DFT results

Heusler Ni2ZrGa by r²SCAN => heat of formation -0.54 eV atom⁻¹
Hf2S (P63/mmc) by r²SCAN+rVV10, for the best-conducting or the mean polarisation => energy ħω_pl of the lowest plasma resonance (highest-conductivity or mean polarisation) 19.81 eV
SrGeOSe2 (P212121) by r²SCAN => magnetization M 0.00 μ_B/atom
W2Os2Al11 (P-1, #2) by r²SCAN => current spin polarisation (positive for majority spin) 0.0 %, ω_p,min over all directions 1.22 eV, largest principal plasma frequency 2.11 eV, product of bulk resistivity and electron mean free path 45.0 10⁻¹⁶ Ω m², resistivity times electron mean free path along the axis where the product is smallest 30.3 10⁻¹⁶ Ω m², ρλ along the worst axis 76.6 10⁻¹⁶ Ω m²
BaPb2F6 (I4/mmm, #139) by r²SCAN+rVV10 => static dielectric constant 24.6
rock-salt cesium hydride by r²SCAN => cell volume per atom 32.4 Å³ per atom [lab value: volume = 32.40 Å³/atom (diffraction)]
KPdH2 (P4/mmm, #123) by r²SCAN => mass per unit volume 4.34 g/cc, E_hull (compound itself excluded from the hull) 39 meV/atom, cohesive energy E_c 2.68 eV atom⁻¹, D(E_F) 0.11 per eV per atom
Sc3CuC (R-3c) by r²SCAN+rVV10 => scandium quadrupole asymmetry parameter 0.04, absolute value of C_Q for ⁴⁵Sc 50.06 MHz
ordered MoTe0.5S1.5 (P3m1, #156) by r²SCAN+D4 => electron band mass 0.62 m₀
sodium cobalt oxide (P63/mmc, #194), temperature: 300 by Boltzmann equation in r²SCAN+U => r2SCAN+U BTE lattice thermal conductivity κ_lat at room temperature, averaged over x, y and z 37.07 W/m·K, coherence fraction κ_C/κ_L at room temperature (r2SCAN+U, BTE) 1 % [lab value: NaCoO2 (R-3m): thermal conductivity = 37 W/(m K) (in the basal plane, 300 K)]
PdGeS3 (C2/m, #12), temperature: 300, bands: hse06, carriers: holes, doping: 19 by perturbation theory (r²SCAN) => ε_∞ used in AMSET 7.2
SrGeP2S6 (P21) by r²SCAN+rVV10 => lowest optical phonon frequency ω_opt(Γ) 56 cm-1, max. Gamma-point phonon frequency (incl. LO/TO splitting) 653 cm-1, smallest principal static dielectric constant 9.54